Calculated properties

chalcopyrite GaCuS2; MACE-MPA-0 (machine-learned potential); mean atomic volume 19 Å³/atom; vs experimental value: volume 18.72 Å³/atom (diffraction)
HfZrS2Te2 (space group P-3m1); vdW-DF3-opt1; formation energy -1.3 eV atom⁻¹